Computed values

We ran r²SCAN on In$_{6}$Ga$_{2}$As$_{7}$Sb (space group Cm, monoclinic) and found that its calculated gap between filled and empty levels is 0.000 eV.

We ran HSE06 on the (100) face of NaAuO$_{2}$ (sodium gold oxide) (space group Cmcm, orthorhombic) (7.2 Å slab) and found that its calculated smallest direct gap is 3.261 eV.

When the (100) surface of ScTaCo2Bi2 (space group Pmn21) (8.6 Å film) is calculated with HLE16, the ionization energy is 4.53 eV.

When a (11-20) film of CoCuSn4 (about 9 Å thick ({110} on the underlying cubic axes), with Al for the outermost Sn) is calculated with HSE06, the work function is 4.28 eV.

We ran BLYP on a neutral O interstitial in PbCo2F6 (space group P-31m) (27-atom cell, from the pure elements) (remark: doubtful: it includes the strain energy of another functional's geometry) and found that its defect formation energy is 0.38 eV.

We ran r²SCAN on TaAs$_{2}$ (tantalum arsenide) (space group C2/m, monoclinic) and found that its lattice constant a is 9.366 Å, its lattice constant b is 3.415 Å and its lattice constant c is 7.802 Å. In experiments on it, a = 9.338, b = 3.385, c = 7.757 Å (monoclinic NbAs2-type, single crystal, 300 K, single-crystal X-ray diffraction, on the paper's own axes).

When a cadmium dopant on a tantalum site (Cd$_{Ta}$) in trirutile NiTa$_{2}$O$_{6}$ (1 of 8 replaced) is calculated with r²SCAN, the lattice constant a is 4.705 Å, the lattice constant c is 9.107 Å, the mean distance from the doped site to its 6 nearest neighbours is 2.212 Å and the change in volume per atom is -0.730 %.

We ran v2-sregTM on a (010) slab of intermetallic YPt$_{2}$In (thickness ≈ 9 Å, indices referred to the ordered cell, Cd substituted for the outermost In) and found that its calculated band gap is 0.00 eV.

When the (100) surface of Ti3Sn (space group I4/mmm) (4.0 Å film) is calculated with r²SCAN, the density of states within about 0.2 eV of the Fermi level is 1.042 states/eV per atom.

We ran PBEsol+DMFT on the (10-10) surface of FeCo5 (space group P-3m1) (6.8 Å film) and found that its calculated band gap is 0.00 eV.

When intermetallic Ba$_{6}$CaMg(100) (space group I4/mmm, tetragonal) (9.5 Å slab) is calculated with HSE06, the calculated band gap is 0.00 eV.

When a neutral Ga vacancy (next to 4 Sb) in In5Ga2AsSb6 (space group Cm) (42-atom cell) is calculated with r²SCAN (remark: doubtful: the moment doesn't fit the electron count, so bands are partly filled on this k-mesh), the net spin moment of the cell is 1.209 μB and the largest spin moment on one atom is 0.172 μB.

When the (110) face of Ti$_{4}$Ta$_{2}$C$_{5}$ (titanium tantalum carbide) (space group C2/m, monoclinic) (4.4 Å slab) is calculated with AM05, the work function is 2.50 eV.

When intermetallic SrCa$_{3}$Cu$_{4}$ (space group P3m1, trigonal) is calculated with SevenNet-l3i5 (machine-learned potential), the lowest optical phonon at the zone centre (negative if imaginary) is 23.80 cm⁻¹.

We ran mBEEF on intermetallic Ag$_{3}$Cu$_{2}$ (space group P4/mmm, tetragonal) and found that its density of states within about 0.2 eV of the Fermi level is 0.282 states/eV per atom.

We ran EV93 on a gold dopant on a mercury site (Au$_{Hg}$) in montroydite (HgO) (space group Pnma, orthorhombic) (1 of 16 replaced) and found that its calculated widest gap near the Fermi level is 0.305 eV and its calculated gap between filled and empty levels is 0.305 eV. In experiments on undoped HgO (Pnma), the band gap is 1.9 eV (powder).

When a chromium dopant on a copper site (Cr$_{Cu}$) in stannite-type Cu$_{2}$CdSnSe$_{4}$ (1 of 10 replaced) is calculated with r²SCAN, the lattice constant a is 5.870 Å, the lattice constant c is 11.54 Å, the mean distance from the doped site to its 4 nearest neighbours is 2.548 Å and the change in volume per atom is 1.101 %.

We ran HSE06 on the (100) surface of LaHf2Ir2 (space group I4/mmm) (8.9 Å film) and found that its work function is 3.52 eV.

We ran HSE06 on the (111) surface of Ag3ZnIn8 (space group Pm-3m) (7.5 Å film) and found that its work function is 3.95 eV.

When Sr$_{2}$Pt$_{4}$Al$_{3}$Si (strontium platinum aluminum silicide) (space group C222, orthorhombic) is calculated with r2SCAN-L, the density of states within about 0.4 eV of the Fermi level is 0.492 states/eV per atom.

We ran PBEsol on β-B$_{2}$O$_{3}$(010) (space group Cmc2$_{1}$, orthorhombic) (9.2 Å slab) and found that its mean distance to the nearest neighbour is 1.404 Å, its distance between the film's outermost nuclei is 7.947 Å and its shortest distance between two atoms is 1.336 Å.

We ran vdW-DF-cx on a two-dimensional crystal of TiTe$_{2}$ (titanium telluride) (space group P6$_{3}$mc, hexagonal) (2L) and found that its density of states within about 0.2 eV of the Fermi level is 0.487 states/eV per atom.

We ran r2SCAN+SOC on the (100) surface of SrAg4 (space group I4/mmm) (6.4 Å film) and found that its work function is 3.50 eV.

When a two-dimensional crystal of AsSBr (space group P2$_{1}$/m, monoclinic) (1 ML) is calculated with rVV10, the electron affinity is 4.96 eV.

We ran EV93 on an arsenic dopant on a selenium site (As$_{Se}$) (site 3 of 4) in W$_{3}$MoS$_{2}$Se$_{4}$Te$_{2}$ (space group P3m1, trigonal) (1 of 12 replaced) (remark: doubtful) and found that its net spin moment of the cell is 0.236 μB and its largest spin moment on one atom is 0.031 μB.

We ran r²SCAN on Fe substituting for Ti in TiO2-II (space group Pbcn) (1 in 8) and found that its net spin moment of the cell is 4 μB and its largest spin moment on one atom is 3.211 μB.

We ran optB88-vdW on I substituting for Te (site 1 of 7) in HgZn6Te7 (space group P1) (1 in 14) (remark: doubtful: it includes the strain energy of another functional's geometry) and found that its substitution energy is 0.27 eV.

We ran MACE-MPA-0 (machine-learned potential) on La$_{2}$YRhPd$_{2}$Sn$_{3}$(010) (space group Amm2, orthorhombic) (19.6 Å slab) and found that its surface energy is 0.98 J/m2.

We ran MS-PBEl on the (001) surface of RuRh2 (space group I4/mmm) (17.0 Å film) (remark: doubtful: it includes the strain energy of another functional's geometry) and found that its surface energy is 2.57 J/m2.

When a silicon dopant on a carbon site (Si$_{C}$) (site 2 of 2) in HfTi$_{7}$C$_{2}$N$_{2}$ (space group Pmm2, orthorhombic) (1 of 8 replaced) is calculated with r2SCAN+SOC (remark: doubtful: it includes the strain energy of another functional's geometry), the substitution energy is 2.86 eV.

We ran HSE06 on the (10$\bar{1}$0) face of AuCoS$_{2}$ (gold cobalt sulfide) (space group R$\bar{3}$m, rhombohedral) (3.8 Å slab) (remark: doubtful) and found that its work function is 5.49 eV.

We ran PBEsol on the (010) surface of Ba6PtAs2 (space group C2/m) (9.2 Å film) and found that its surface energy is 0.47 J/m2.